Calculated properties

| crystal | space group | system | functional | result | expt. |
|---|---|---|---|---|---|
| Mg4NiMn3O8 | R-3m | (11-26) surface | r2SCAN+U | γ_surf 1.5 J m⁻² | - |
| lammerite (Cu₃As₂O₈) | P2₁/c, monoclinic | - | PBE0 | calculated minimum vertical gap between the valence and conduction bands 4.65 eV; density 5.18 g/cm^3; energy above the convex hull of competing phases 6 meV atom⁻¹ | density 5.032 g/cm³ (synthetic monoclinic P21/c, X-ray density from cell) |
| MoLa₃As₅ | P42₁2, tetragonal | - | r2SCAN+rVV10 | calculated bandgap 0.0 eV | - |
| IrSr₂O₅ | P2₁/c, monoclinic | - | DFT-r2SCAN | stabilisation energy of spiral magnetic order with respect to the lowest-energy collinear order 2.2 meV per magnetic atom; turn angle per unit length of the magnetic spiral 202 ° per nm; modulation period of the spiral spin structure 18 Å; spin-spiral turn angle between the closest neighbors that turn, measured from collinear alignment 55 degrees | - |
| MoGaO₄ | I4₁/a, tetragonal | - | DFT-HSE06 | calculated minimum vertical gap between the valence and conduction bands 2.20 eV | - |
| Sc₃BSe₆ | P-3, trigonal | - | r2SCAN+rVV10 | volume per atom 23 Å³/atom | - |
| VLa₂O₅ | P2₁/m, monoclinic | - | r2SCAN+U | net magnetic moment μ 0.0 μB/atom | - |
| SrFe2O5 | C2/m | - | r2SCAN+U | density 4.96 g/cm^3; energy above the convex hull of competing phases 105 meV atom⁻¹; density of states at the Fermi level 0.06 per eV per atom | - |
| HfNi₂O₅ | P2₁/c, monoclinic | - | r2SCAN+U | density 7.29 g/cm^3; energy above the convex hull of competing phases 89 meV atom⁻¹; density of states at the Fermi level 0.23 per eV per atom | - |
| Nb₇Ca₉O₂₄ | R-3, rhombohedral | - | DFT-PBEsol | density 4.68 g/cm^3; energy above the convex hull of competing phases 57 meV atom⁻¹; density of states at the Fermi level 0.24 per eV per atom | - |
| NbLaO₄ | P2₁/c, monoclinic | - | r2SCANh | calculated bandgap 4.6 eV | NbLaO4 (monoclinic fergusonite, C2/c): band gap 4.35 eV (powder, UV-vis diffuse reflectance) |
| In₂Li₃Se₄F | P-42₁m, tetragonal | - | DFT-r2SCAN | calculated bandgap 1.8 eV | - |